r²SCAN linear response gives BaFe2O4 in P6322 a magnon bandwidth by linear response of 192 meV, a Curie-Weiss temperature by linear response of -1541 K and a magnon speed by linear response of 60.1 km/s.
r²SCAN linear response gives strontium technetium oxide (Sr3Tc2O7) in I4/mmm, #139 a magnon bandwidth by linear response of 229 meV, a Curie-Weiss temperature by linear response of -1007 K and a magnon speed by linear response of 90.5 km/s.
r²SCAN linear response gives Ca3CuO2F4 in P4/mmm, #123 a magnon bandwidth by linear response of 567 meV, a Curie-Weiss temperature by linear response of -335 K and a magnon speed by linear response of 151.1 km/s.
r²SCAN linear response gives Ca2CuO2Br2 in I4/mmm, #139 a magnon bandwidth by linear response of 524 meV, a Curie-Weiss temperature by linear response of -281 K, a magnon speed by linear response of 168.6 km/s and a mean-field Néel temperature by linear response of 459 K.
r²SCAN linear response predicts that lead vanadium technetium oxide (Pb2VTcO6) in C2/m, #12 has a magnon bandwidth by linear response of 178 meV, a Curie-Weiss temperature by linear response of -348 K, a magnon speed by linear response of 56.8 km/s and a mean-field Néel temperature by linear response of 549 K.
r²SCAN linear response predicts that CsIr(PO4)2 in C2/m has a magnon bandwidth by linear response of 73 meV, a Curie-Weiss temperature by linear response of -251 K and a magnon speed by linear response of 51.9 km/s.
r²SCAN linear response gives copper iron disulfide (CuFeS2) in P41212, #92 a magnon bandwidth by linear response of 171 meV, a Curie-Weiss temperature by linear response of -1305 K and a magnon speed by linear response of 56.3 km/s.
r²SCAN linear response gives iron gallium arsenide (FeGaAs2) in I-42d, #122 a magnon bandwidth by linear response of 163 meV, a Curie-Weiss temperature by linear response of -951 K and a magnon speed by linear response of 68.8 km/s.
r²SCAN linear response gives lanthanum neodymium iron oxide (LaNd3Fe4O12) in Pm, #6 a magnon bandwidth by linear response of 101 meV, a Curie-Weiss temperature by linear response of -809 K and a magnon speed by linear response of 35.1 km/s.
r²SCAN linear response predicts that K2CoPdF6 in P4/mmm has a magnon bandwidth by linear response of 346 meV, a Curie-Weiss temperature by linear response of -444 K, a magnon speed by linear response of 41.4 km/s and a mean-field Néel temperature by linear response of 875 K.
r²SCAN linear response gives BaLaAgCuO4 in P4mm, #99 a magnon bandwidth by linear response of 495 meV, a Curie-Weiss temperature by linear response of -291 K and a magnon speed by linear response of 159.6 km/s.
r²SCAN linear response gives Sr2CuO3 in Immm a magnon bandwidth by linear response of 498 meV, a Curie-Weiss temperature by linear response of -345 K, a magnon speed by linear response of 292.5 km/s and a mean-field Néel temperature by linear response of 467 K.
r²SCAN linear response gives Sr2NiO2Br2 in I4/mmm, #139 a magnon bandwidth by linear response of 110 meV, a Curie-Weiss temperature by linear response of -360 K and a magnon speed by linear response of 48.8 km/s.
r²SCAN linear response gives lanthanum nickel oxide (La2NiO4) in I4/mmm, #139 a magnon bandwidth by linear response of 183 meV, a Curie-Weiss temperature by linear response of -553 K, a magnon speed by linear response of 75.9 km/s and a mean-field Néel temperature by linear response of 610 K. Measurements on La2NiO4 (phase not stated) find a Curie-Weiss temperature of -500 K (approximate, from high-temperature Curie-Weiss region above 200 K).
r²SCAN linear response gives Ni4FeO5 in C2/m a magnon bandwidth by linear response of 174 meV, a Curie-Weiss temperature by linear response of -333 K and a magnon speed by linear response of 38.8 km/s.
r²SCAN linear response predicts that potassium hexachlorotechnetate(IV) (K2TcCl6) in Fm-3m, #225 has a magnon bandwidth by linear response of 9 meV, a Curie-Weiss temperature by linear response of -76 K and a magnon speed by linear response of 6.5 km/s. Measurements on it find a Curie-Weiss temperature of -87 K (face-centred cubic, K2PtCl6 type).
r²SCAN linear response predicts that titanium(III) oxybromide (TiOBr) in Pmmn, #59 has a magnon bandwidth by linear response of 61 meV, a Curie-Weiss temperature by linear response of -73 K and a mean-field Néel temperature by linear response of 103 K.
r²SCAN linear response predicts that rubidium nickel palladium fluoride (Rb2NiPdF6) in I4/mmm, #139 has a magnon bandwidth by linear response of 20 meV, a Curie-Weiss temperature by linear response of -85 K and a magnon speed by linear response of 12.4 km/s.
r²SCAN linear response gives potassium monoferrite (KFeO2) in P3221, #154 a magnon bandwidth by linear response of 185 meV, a Curie-Weiss temperature by linear response of -1524 K and a magnon speed by linear response of 61.7 km/s.
r²SCAN linear response predicts that barium lanthanum iron oxide (BaLaFeO4) in I4mm, #107 has a magnon bandwidth by linear response of 88 meV, a Curie-Weiss temperature by linear response of -707 K and a magnon speed by linear response of 37.5 km/s.
r²SCAN linear response predicts that CsYCoS3 in Cmcm has a magnon bandwidth by linear response of 30 meV, a Curie-Weiss temperature by linear response of -166 K and a magnon speed by linear response of 17.8 km/s.
r²SCAN linear response predicts that barium iron arsenide (BaFe2As2) in I4/mmm, #139 has a magnon bandwidth by linear response of 302 meV, a Curie-Weiss temperature by linear response of -938 K and a magnon speed by linear response of 91.9 km/s. As measured, it has a highest magnon energy of 200 meV (roughly, in the low-temperature orthorhombic phase, at 7 K, by inelastic neutron scattering, on coaligned single crystals).
r²SCAN linear response gives barium titanium technetium oxide (Ba3TiTc2O9) in P4/mmm, #123 a magnon bandwidth by linear response of 246 meV, a Curie-Weiss temperature by linear response of -999 K and a magnon speed by linear response of 93.6 km/s.
r²SCAN linear response gives lithium manganese phosphide (LiMnP) in P4/nmm, #129 a magnon bandwidth by linear response of 199 meV, a Curie-Weiss temperature by linear response of -922 K and a magnon speed by linear response of 45.2 km/s.
r²SCAN linear response gives Ba3FeSbO7 in I4mm, #107 a magnon bandwidth by linear response of 75 meV, a Curie-Weiss temperature by linear response of -625 K and a magnon speed by linear response of 32.7 km/s.
r²SCAN linear response gives nickel manganese selenide (Ni2MnSe3) in P63/mmc, #194 a magnon bandwidth by linear response of 305 meV, a Curie-Weiss temperature by linear response of -408 K and a magnon speed by linear response of 38.2 km/s.
r²SCAN linear response predicts that calcium osmium oxide (CaOs2O6) in R32, #155 has a magnon bandwidth by linear response of 259 meV, a Curie-Weiss temperature by linear response of -660 K and a magnon speed by linear response of 90.9 km/s.
r²SCAN linear response predicts that BaFe2OS2 in Pmmn, #59 has a magnon bandwidth by linear response of 126 meV, a Curie-Weiss temperature by linear response of -894 K, a magnon speed by linear response of 45.5 km/s and a mean-field Néel temperature by linear response of 847 K.
r²SCAN linear response predicts that strontium rhenium oxide (SrReO3) in Pnma, #62 has a magnon bandwidth by linear response of 322 meV, a Curie-Weiss temperature by linear response of -1041 K, a magnon speed by linear response of 113.1 km/s and a mean-field Néel temperature by linear response of 1394 K.
r²SCAN linear response gives K2Sr2CuO2(CO3)2 in Cmce a magnon bandwidth by linear response of 515 meV, a Curie-Weiss temperature by linear response of -333 K and a magnon speed by linear response of 142.9 km/s.
r²SCAN linear response gives cesium nickel oxide (CsNiO2) in Fd-3m, #227 a magnon bandwidth by linear response of 347 meV.
r²SCAN linear response predicts that potassium nickel iron fluoride (KNiFeF6) in P4mm, #99 has a magnon bandwidth by linear response of 88 meV, a Curie-Weiss temperature by linear response of -455 K and a magnon speed by linear response of 24.5 km/s.